r2SCAN predicts that HfTaB2 in Amm2 has a cell volume per atom of 12.0 Å³ per atom.
r²SCAN+rVV10 predicts that HfZrTc2 in Fm-3m has a cell volume per atom of 17.2 Å³ per atom.
r2SCAN predicts that Bi12FeTa3O28 in P1 has a cell volume per atom of 14.6 Å³ per atom.
r2SCAN predicts that Fe5Co in Cmmm has a cell volume per atom of 11.5 Å³ per atom.
r2SCAN gives BaAu11In in C2/m a cell volume per atom of 20.1 Å³ per atom.
r2SCAN gives Zr3NiO in Cmcm a cell volume per atom of 16.0 Å³ per atom.
r2SCAN gives Y8RhPd8Bi7 in F-43m a cell volume per atom of 24.6 Å³ per atom.
r²SCAN+rVV10 predicts that CaRhCu in Pnma has a cell volume per atom of 17.9 Å³ per atom.
HSE06 predicts that SrGaTaO5 in C2/c has a cell volume per atom of 13.7 Å³ per atom.
r2SCAN gives β-PtO2 in Pnnm a cell volume per atom of 10.7 Å³ per atom.
Experimentally, TlSbTe2 (R-3m) has a volume of 32.93 Å³/atom (diffraction). HSE06 gives TlSbTe2 in R-3m a cell volume per atom of 34.0 Å³ per atom.
Measurements on MoO2 (P21/c) find a volume of 10.83 Å³/atom (diffraction). r²SCAN+U gives MoO2 in Pnma a cell volume per atom of 11.9 Å³ per atom.
r²SCAN+rVV10 gives Pr3CuSi3 in Imm2 a cell volume per atom of 22.9 Å³ per atom.
As measured, Sr2ZnMoO6 (I4/m) has a volume of 12.46 Å³/atom (diffraction). r2SCAN gives Sr2ZnMoO6 in P21/c a cell volume per atom of 12.4 Å³ per atom.
r²SCAN+rVV10 gives Na2Pb2S3 in R-3m a cell volume per atom of 24.6 Å³ per atom.
r²SCANh gives Sr7Mg16PtP16 in Cm a cell volume per atom of 23.1 Å³ per atom.
r²SCAN+rVV10 gives V6AuSi in Pm-3 a cell volume per atom of 13.4 Å³ per atom.
r²SCAN+D4 gives SbTe in P-3m1 a cell volume per atom of 32.7 Å³ per atom.
r²SCAN+rVV10 gives Hf5Sn4 in P63/mcm a cell volume per atom of 21.3 Å³ per atom.
r²SCAN+rVV10 gives AgMgGaSe3 in C2221 a cell volume per atom of 24.9 Å³ per atom.
r2SCAN predicts that CuPtSbS2 in Cmc21 has a cell volume per atom of 19.1 Å³ per atom.
As measured, ZrCl (R-3m) has a volume of 22.37 Å³/atom (diffraction). r2SCAN predicts that ZrCl in Fm-3m has a cell volume per atom of 18.1 Å³ per atom.
r2SCAN predicts that Ga2Si3O8 in P-1 has a cell volume per atom of 14.3 Å³ per atom.
r2SCAN gives SrPtGe3 in I4mm a cell volume per atom of 20.6 Å³ per atom.
PBEsol gives Ti3Se4 in P63/m a cell volume per atom of 20.7 Å³ per atom.
r2SCAN gives CaTm2O4 in Cmcm a cell volume per atom of 13.4 Å³ per atom.
rev-vdW-DF2 gives WS7F48 in Im-3m a cell volume per atom of 15.2 Å³ per atom.
In experiments on MgF2 (P42/mnm), the volume is 10.87 Å³/atom (diffraction). r2SCAN predicts that rutile MgF2 (spin polarization neglected) has a cell volume per atom of 10.8 Å³ per atom.
r²SCAN+rVV10 gives LaPd2GeSb in P4/nmm a cell volume per atom of 20.8 Å³ per atom.
Experimentally, Ag2O (Pn-3m) has a volume of 17.50 Å³/atom (diffraction). r2SCAN gives cubic Ag2O a cell volume per atom of 17.9 Å³ per atom.
r2SCAN gives Ba15ZnO4F24 in Cm a cell volume per atom of 21.0 Å³ per atom.
r²SCAN+U gives Gd2Ti2O7 in Fd-3m a cell volume per atom of 12.0 Å³ per atom.